First-principles data

With r2SCAN meta-GGA, we obtain for Sc2Ni3B6 [Cmmm] a K0 of 213 GPa. With r2SCAN+U, we obtain for the (101) face of Mo2O4(P2O7) [#62] a surface energy σ of 0.2 J m⁻². Calculations on La2SbO [#129] with r2SCAN meta-GGA yield a density of 6.64 g/cc, an energy above the lowest-energy combination of other phases of 18 meV atom⁻¹, a cohesive energy per atom of 5.65 eV atom⁻¹ and a total density of states (TDOS) at EF of 0.53 per eV per atom. With Boltzmann equation in r2SCAN+rVV10, we obtain for chalcopyrite-type zinc tin antimonide (temperature: 300) an isotropic average of the lattice thermal conductivity tensor at 300 K (Boltzmann transport, r2SCAN meta-GGA) of 12.40 W m⁻¹ K⁻¹, a κ_lat along the lowest-conductivity axis (T = 300 K, BTE, r²SCAN) of 11.95 W m⁻¹ K⁻¹, a max-to-min anisotropy ratio of the phonon thermal conductivity at 300 K from r²SCAN BTE calculations of 1.06, an average frequency-normalised phonon linewidth at 300 K (Boltzmann transport, r2SCAN) of 0.82 % and a wave-like tunneling fraction of the lattice thermal conductivity at 300 K from the Boltzmann transport equation with r2SCAN of 1.29 %. When ZnSnSb2 (I-42d) is measured, the thermal conductivity is 4.1 W/(m K) (polycrystal, 85% dense, 295 K, less the electrons' part, laser flash). With Boltzmann equation in r2SCAN, with Cd's mass set to 300, we obtain for CdIn4Sb4Se [#160] (temperature: 300, mass of: Cd, mass: 300.0) (remark: without scattering by electrons) an orientation-averaged phonon thermal conductivity at 300 K from the Boltzmann transport equation using r²SCAN and a modified mass for one element of 4.01 W m⁻¹ K⁻¹, a lattice thermal conductivity along the most conductive direction at 300 K (BTE, r2SCAN, atomic mass of one element changed) of 4.82 W m⁻¹ K⁻¹, a κ_lat along the lowest-conductivity axis (T = 300 K, BTE, r²SCAN, mass of one atomic species changed) of 2.39 W m⁻¹ K⁻¹, a κ_lat anisotropy ratio (max/min) at 300 K from the r2SCAN phonon BTE with mass substitution on a single element of 2.01, a r2SCAN BTE isotope-pure κph at T = 300 K, averaged over directions, with one element assigned a different mass of 4.06 W m⁻¹ K⁻¹ and a κph,a (300 K, r2SCAN BTE, modified mass for one atomic species) of 4.82 W m⁻¹ K⁻¹. Calculations on the (110) face of SrRuSi2 [#63] with r2SCAN meta-GGA (remark: perhaps lowered by a distortion) yield a surface energy σ of 1.0 J m⁻². Calculations on the (110) surface of CdSeO3 [Pnma] with r2SCAN+rVV10 yield a surface energy σ of 0.7 J m⁻². Calculations on rock-salt aluminum nitride with HSE06 hybrid DFT yield a calculated VBM–CBM gap of 6.1 eV. In experiments on AlN (hexagonal), the band gap is 6.2 eV (300 K, direct). Calculations on OsSbSe [#14] with HSE06 hybrid DFT yield a calculated VBM–CBM gap of 1.8 eV. Calculations on Er2GeSi2 [#71] with r2SCAN meta-GGA yield an enthalpy of formation of -0.7 eV atom⁻¹. With r2SCAN meta-GGA, we obtain for MnCo2Al4 [#139] a mean atomic volume of 13 A^3/atom. With Boltzmann equation in r2SCAN, with Mg's mass set to 200.6, we obtain for MgHgTe2 [#122] (temperature: 300, mass of: Mg, mass: 200.6) a share of κ_lat due to interband phonon tunnelling at 300 K (r2SCAN, Boltzmann equation, mass substitution on one element) of 7.00 %, a four-phonon contribution to the total scattering rate of heat-carrying phonons at 300 K with one element's mass modified (BTE, r2SCAN) of 35.0 %, a phonon mean free path at 50% cumulative lattice thermal conductivity at 300 K (BTE, r2SCAN, one element's mass changed) of 41.4 nm, a κph,a (300 K, r2SCAN BTE, modified mass for one atomic species) of 1.13 W m⁻¹ K⁻¹, a b-axis lattice thermal conductivity at 300 K (BTE, r2SCAN) with the atomic mass of one element changed of 1.13 W m⁻¹ K⁻¹ and a c-axis lattice thermal conductivity at 300 K from the Boltzmann transport equation in r2SCAN with the atomic mass of one element altered of 1.18 W m⁻¹ K⁻¹.